First-principles data

(100) scrutinyite-type SnO$_2$ surface, slab thickness = 4.8 Å by PBE+rVV10L (remark: doubtful: it includes the strain energy of another functional's geometry) → surface energy σ 1.66 J m-2
Mo1 Re1 Se4 in C2/m, two-dimensional (2D) nanosheet, N = 2 layers by GGA-PBE → near-Fermi-level density of states (DOS, window half-width ≈ 0.2 eV) 0.448 states/eV per atom
3C-SiC in F-43m, (110) surface, 9.3 Å film, hydrogen-capped by PBEsol+D3 (remark: doubtful: it includes the strain energy of another functional's geometry) → surface formation energy with respect to the bulk and H$_2$ molecules 0.037 J m-2
LaNbO4 in I41/a by GGA-PBE (remark: doubtful: it relaxed to a cell whose proportions differ from the given one's by over 8%) → computed largest energy gap near the Fermi level 4.135 eV, computed energy separation between the highest filled and lowest empty states 4.135 eV; vs observed: LaNbO4 (C2/c): optical gap = 4.35 eV (from a fit that allows for excitons, at an unstated temperature, by diffuse reflectance, on a powder)
Bi2 Mg2 Yb1 in P$\bar{3}$m1, neutral Bi vacancy defect (v$_{Bi}$), 30-atom supercell at -1.2% (0001) epitaxial strain by GGA-PBE (remark: 4f levels left out) → computed largest energy gap near the Fermi level 0.530 eV, computed energy separation between the highest filled and lowest empty states 0.000 eV; vs observed: undoped Bi2 Mg2 Yb1 (P-3m1): band gap = 0.2 eV (powder, thermal gap from Arrhenius fit of intrinsic resistivity)
pyrite-type SiP$_2$, neutral antisite Si on the P sublattice (Si$_{P}$), P-rich environment, 24 atoms per supercell by GGA-PBEsol → defect formation enthalpy ΔH$_f$ 1.63 eV
CdSb in Pbca, (010) surface, 4.1 Å film by LDA → ionization potential 4.70 eV
(0001) beta-Ge$_3$N$_4$ surface, slab thickness = 4.6 Å by GGA-PBEsol → mean nearest-neighbour distance 1.804 Å, film thickness (nucleus to nucleus) 3.875 Å, min. internuclear distance 1.750 Å
(001) Al1 O4 Ta1 surface in C2/m, slab thickness = 6.2 Å by PBE0@PBE → computed minimum direct band gap 6.990 eV
Bi1 Sb1 Te3 in R3m, two-dimensional (2D) nanosheet, N = 3 layers by HSE06@PBE (remark: doubtful) → electron affinity 4.17 eV
Ge2 Mo1 Si2 W1 in C2/m by GGA-PBEsol → enthalpy of formation -0.30 eV atom⁻¹
EuO in Fm-3m, (001) surface, 9.9 Å film by r²SCAN (remark: doubtful) → near-Fermi-level density of states (DOS, window half-width ≈ 0.2 eV) 0.549 states/eV per atom, near-E$_F$ spin polarization 94.90 %
Ca1 Cu2 Pt3 in Cmmm by r²SCAN → average distance d$_{avg}$ from Pt to the 6 nearest atoms 2.631 Å
AlB2-type NbB$_2$ in P6/mmm, C substitutional on B (C$_{B}$), 6.25% C doping, +1.2% biaxial strain in the (0001) plane by GGA-PBEsol → lattice constant a 3.133 Å, lattice parameter c 3.265 Å, mean dopant–neighbour distance over the 3 closest atoms 1.761 Å, lattice volume change on a per-atom basis 0.314 %
(100) Li7 Sn2 surface in Cmmm, slab thickness = 9.7 Å by r²SCAN → surface energy σ 0.55 J m-2
(111) fluorite-type CoSi$_2$ surface, slab thickness = 18.6 Å by GGA-PBE → near-Fermi-level density of states (DOS, window half-width ≈ 0.2 eV) 0.493 states/eV per atom